Cs2SnGeBr6 in No. 83, with the lattice vectors of Cs2SnGeI6 / PBE0@PBE / theoretical VBM–CBM gap: 2.34 eV [experimental value: unstrained Cs2SnGeBr6 (alloy, Pm-3m): band gap 1.9 eV (diffuse reflectance)]
HfZrS4 in No. 164 / r2SCAN / theoretical Eg^dir: 1.729 eV
Pd2TeSe3 in P21, +0.5% uniaxial strain along [001] / PET-OMat-S (machine-learned potential) / average volume per atom: 21.8 Å³/atom
SrCa2F6 in No. 139, under uniaxial strain of -1.5% in the [100] direction / r2SCAN / theoretical VBM–CBM gap: 7.76 eV
Si2CGe in No. 31 / r2SCAN / DOS near EF (about ±0.2 eV): 0.162 states/eV per atom
WCoSi in No. 62 / PBEsol / formation energy: -0.45 eV per atom
Fe2Co3Cu3 in No. 99, biaxial ε∥ = +1.2%, (001) plane / PBE / out-of-plane strain normal to (001): -1.762 %
SnGe3O8 in P3m1 / PBE0@PBE / theoretical Eg^dir: 4.571 eV
YAlO3 in No. 167 / PBE / reciprocal of the direction-averaged inverse hole effective mass: 0.943 m0
K6SbBi in P-6m2 / PET-MAD-S 1.6 (machine-learned potential) (remark: without LO-TO splitting) / maximum zone-center phonon frequency (no LO-TO splitting): 133 cm-1
CdMg2Bi2 in No. 164 / PBEsol / B0: 41 GPa
Si5Ge3 in No. 215 / PBE / theoretical VBM–CBM gap: 0.53 eV